Calculated properties

PBEsol+D3 run on RbMgAs in P4/nmm finished: formation enthalpy = -0.70 eV/atom
rMS-RPBEl run on MnNiAl in P4/nmm finished: formation enthalpy = -0.29 eV/atom
r2SCAN run on InGeI2Br in Cm finished: formation enthalpy = -0.59 eV/atom
HSE06 run on BaHgBiH in P4/nmm finished: formation enthalpy = -0.52 eV/atom
PBEsol+D3 run on CdZnGaAl2 in I4mm finished: formation enthalpy = 0.07 eV/atom
HSE06 run on Mn2OsSn in F-43m finished: formation enthalpy = 0.05 eV/atom
HSE06 run on Ga4NP2As in R3m finished: formation enthalpy = -0.28 eV/atom
SCAN run on In3PBi2 in P3m1 (remark: doubtful: it includes the strain energy of another functional's geometry) finished: formation enthalpy = -0.08 eV/atom
OFR2 run on ZrAu2Ga in I4/mmm finished: formation enthalpy = -0.46 eV/atom
MACE-MPA-0 (machine-learned potential) run on Sr3Lu4O9 in R3 finished: formation enthalpy = -3.46 eV/atom
AM05 run on W2GeSi3 in P4/nmm (remark: doubtful: it includes the strain energy of another functional's geometry) finished: formation enthalpy = -0.37 eV/atom
MS2 run on WMoRh2 in Cmmm finished: formation enthalpy = -0.19 eV/atom
PET-OMAD-S (machine-learned potential) run on NaBiSTe in R3m finished: formation enthalpy = -0.63 eV/atom
LDA run on LiAgF2 in R-3m finished: formation enthalpy = -2.07 eV/atom
SCAN run on Fr2PdPtH4 in Amm2 (remark: doubtful: it includes the strain energy of another functional's geometry) finished: formation enthalpy = -0.38 eV/atom
WC run on CsVOBr2Cl2 in C2 finished: formation enthalpy = -1.57 eV/atom
PBEsol run on LiZn2GaS4 in I-42m finished: formation enthalpy = -0.93 eV/atom
SevenNet-0 (machine-learned potential) run on Y2AsTe in R3m finished: formation enthalpy = -1.47 eV/atom
LDA run on Sr2RuH6 in Fm-3m finished: formation enthalpy = -0.76 eV/atom
HSE06 run on Ti2Pd2Zn2InAl in P-4m2 finished: formation enthalpy = -0.50 eV/atom
BLYP run on VPt2 in Cmcm (remark: doubtful: it includes the strain energy of another functional's geometry) finished: formation enthalpy = -0.41 eV/atom; vs experimental value: VPt2 (Immm): formation enthalpy -111.6 kJ/mol (direct synthesis calorimetry at 1473 K)
LDA run on NbPd2 in Immm finished: formation enthalpy = -0.48 eV/atom
r2SCAN run on CuAgCdSiTe4 in I-4 finished: formation enthalpy = -0.23 eV/atom
LDA+SOC run on Sn3Sb2Se6 in P-31m (remark: doubtful: it includes the strain energy of another functional's geometry) finished: formation enthalpy = -0.27 eV/atom
optB88-vdW run on Pt3S4Se2 in C2/m (remark: doubtful: it includes the strain energy of another functional's geometry) finished: formation enthalpy = -0.44 eV/atom
PBEsol run on Mg3CdGe8 in R-3m finished: formation enthalpy = 0.00 eV/atom
optB86b-vdW run on W2VC3 in Cm (remark: doubtful: it includes the strain energy of another functional's geometry) finished: formation enthalpy = -0.21 eV/atom
LDA run on Ca3Al2Te6 in R3 finished: formation enthalpy = -0.90 eV/atom
HSE06 run on Cs2La2SSe3 in P3m1 finished: formation enthalpy = -2.03 eV/atom
rev-vdW-DF2 run on AuSbS2 in Cm finished: formation enthalpy = -0.01 eV/atom
LDA run on In3Al2N3Sb2 in R3m (remark: doubtful: it includes the strain energy of another functional's geometry) finished: formation enthalpy = -0.28 eV/atom
PET-OMat-S (machine-learned potential) run on HfThCl8 in I-4m2 finished: formation enthalpy = -2.12 eV/atom